When KRhS2 in P-3m1 is calculated with PBEsol+SOC, the electron band mass is 0.43 mₑ.

When YCuSnSe3 in Ama2, no. 40 is calculated with r2SCAN, the mean atomic volume is 24.6 Å³/atom.

When MgScCu3Ag in R3m, no. 160 is calculated with PBEsol, the mean atomic volume is 15.2 Å³/atom.

When KNaBa2Br6 in R3, no. 146 is calculated with r²SCAN+D3(BJ) (remark: doubtful: it includes the strain energy of another functional's geometry), the E_f is -2.40 eV per atom.

When BaSiF6 in Fm-3m, no. 225 is calculated with vdW-DF-cx, the Poisson's ratio (Voigt–Reuss–Hill average) is 0.353.

When W2IrNi in Pmm2, no. 25 ([100] axis strained uniaxially by -1.5%) is calculated with HSE06, the D(E) averaged from about 0.2 eV below to about 0.2 eV above E_F is 0.469 states/eV per atom, the mean carrier speed at the Fermi energy is 5.582 10⁵ m/s, the strain energy E_s is 5.106 meV per atom and the uniaxial stress (+ tensile, − compressive) is -8.174 GPa.

We ran PBEsol on B4N2PAs in R3m (-0.5% uniaxial strain along [0001]) and found that its D(E) averaged from about 0.2 eV below to about 0.2 eV above E_F is 0.043 states/eV per atom, its strain energy E_s is 0.350 meV per atom and its uniaxial stress (+ tensile, − compressive) is -2.653 GPa.

We ran PBEsol on TaCu5 in P-62m, no. 189 and found that its D(E) averaged from about 0.2 eV below to about 0.2 eV above E_F is 0.426 states/eV per atom, its Hill-averaged shear modulus G_H is 60.20 GPa, its Young's modulus E in the Hill approximation is 162.5 GPa, its stiffness matrix element C11 is 294.4 GPa, its stiffness matrix element C12 is 163.8 GPa and its stiffness matrix element C13 is 103.2 GPa.

When Ba3Ta2O8 in R-3m, no. 166 is calculated with r2SCAN, the mean atomic volume is 17.5 Å³/atom.

When Al2GeTe in I-42d, no. 122 is calculated with PBEsol, the Debye temperature from elastic constants is 298.7 K.

We ran PBEsol on zinc blende HgTe (pressure: 4 GPa) and found that its Hill-averaged shear modulus G_H is 12.27 GPa, its Young's modulus E in the Hill approximation is 34.52 GPa, its stiffness matrix element C11 is 70.23 GPa, its stiffness matrix element C12 is 57.37 GPa, its stiffness matrix element C44 is 18.89 GPa and its Poisson's ratio (Voigt–Reuss–Hill average) is 0.407. In the lab, HgTe (F-43m) at ambient pressure shows a shear modulus of 14.6 GPa (290 K, Hill average from single-crystal stiffnesses), a Young's modulus of 39.4 GPa (290 K, Hill average from single-crystal stiffnesses), a C44 of 21.2 GPa (300 K) and a Poisson's ratio of 0.344 (isotropic average of measured elastic constants). In the lab, HgTe (cubic, F-43m) at ambient pressure shows a C11 of 53.6 GPa and a C12 of 36.6 GPa.

When InSbS2Se in P21/m is calculated with r²SCAN+D3(BJ), the mean nearest-neighbour (NN) distance of sulfur for a coordination number of 4 is 2.693 Å.

When Na4Au2PAs in Amm2, no. 38 is calculated with PET-OMat-S (machine-learned potential), the mean atomic volume is 22.8 Å³/atom.

We ran HSE06 on Zr2Ag2GaAl in P-6m2, no. 187 (remark: doubtful: it includes the strain energy of another functional's geometry) and found that its E_f is -0.31 eV per atom.

We ran PET-OMAD-S (machine-learned potential) on Hf3Al2B4 in R32, no. 155 ([1-100] axis strained uniaxially by -1.6%) and found that its strain energy E_s is 2.676 meV per atom and its uniaxial stress (+ tensile, − compressive) is -4.438 GPa.

When AuGaSTe in Cc, no. 9 is calculated with BLYP, the calculated VBM–CBM gap is 1.61 eV.

When NiAs-type IrSb is calculated with vdW-DF3-opt2, the lowest zone-center optical phonon frequency (negative if imaginary) is 51.22 cm⁻¹.

When In2GeS in I-42d is calculated with BEEF-vdW, the calculated VBM–CBM gap is 0.00 eV.

When ScAlTe3 in P21/m, no. 11 is calculated with HSE06, the calculated VBM–CBM gap is 1.71 eV.

We ran HSE06 on Ir2RhNi in I-4m2, no. 119 and found that its mean atomic volume is 13.0 Å³/atom.

When Ca2HfZrAs4 in P2/m is calculated with HISS, the D(E) averaged from about 0.2 eV below to about 0.2 eV above E_F is 0.052 states/eV per atom.

When Rb2TlNO4 in Imm2 is calculated with PBEsol, the mean atomic volume is 17.3 Å³/atom.

We ran PBEsol on W2CrSi2C5 in P3m1 and found that its E_f is 0.32 eV per atom.

When Hf2IrSi2 in Immm, no. 71 is calculated with SevenNet-0 (machine-learned potential), the Hill-averaged shear modulus G_H is 45.82 GPa, the Young's modulus E in the Hill approximation is 126.7 GPa, the Poisson's ratio (Voigt–Reuss–Hill average) is 0.383, the longitudinal wave speed c_L in a polycrystal is 4.460 km/s, the polycrystalline transverse sound velocity is 1.945 km/s and the Debye temperature from elastic constants is 256.3 K.

We ran PET-OMat-S (machine-learned potential) on GaAs in P42/mnm, no. 136 (+3.6% biaxial strain parallel to (001)) (remark: without LO-TO splitting) and found that its maximum zone-center phonon frequency (no LO-TO splitting) is 248 cm⁻¹. In experiments on unstrained GaAs (F-43m), the highest zone-centre phonon is 268.2 cm⁻¹ (far-infrared ellipsometry).

We ran r2SCAN on MgCdZnO3 in R3m, no. 160 and found that its electron band mass is 0.23 mₑ.

We ran HSE12s on Sc2PtPd in P4/mmm, no. 123 and found that its D(E) averaged from about 0.2 eV below to about 0.2 eV above E_F is 0.461 states/eV per atom, its mean carrier speed at the Fermi energy is 8.256 10⁵ m/s, its Hill-averaged shear modulus G_H is 38.49 GPa, its Young's modulus E in the Hill approximation is 105.1 GPa, its stiffness matrix element C11 is 184.4 GPa and its stiffness matrix element C12 is 100.9 GPa.

When RhIn2 in Fm-3m, no. 225 is calculated with r2SCAN, the mean atomic volume is 21.1 Å³/atom.

When Ca2CuO2F2 in I4/mmm, no. 139 is calculated with r2SCAN, the theoretical density is 3.995 g cm⁻³, the mean NN distance is 2.090 Å, the cell parameter a is 3.772 Å, the lattice constant c is 12.48 Å and the avg. NN distance at the Ca site (9 neighbors) is 2.585 Å.

When MnSbO2I in P21/m (on the lattice of CdSbO2I) is calculated with PBEsol+DMFT, the largest long-lived d-shell local moment in the paramagnetic state is 4.871 Bohr magnetons and the maximum instantaneous local moment of a d shell is 4.884 Bohr magnetons.

We ran r²SCANh on Sn2Si3Ge5 in R3m, no. 160 (shear strain of +1.5% between the [0001] and [1-100] directions) and found that its calculated E_g (direct) is 0.497 eV, its strain energy E_s is 0.782 meV per atom and its stress in shear is 0.692 GPa.

When AgRu2 in P63/mmc, no. 194 is calculated with PBEsol, the theoretical density is 11.81 g cm⁻³, the mean NN distance is 2.589 Å, the cell parameter a is 2.716 Å, the lattice constant c is 13.65 Å and the avg. NN distance at the Ru site (12 neighbors) is 2.711 Å.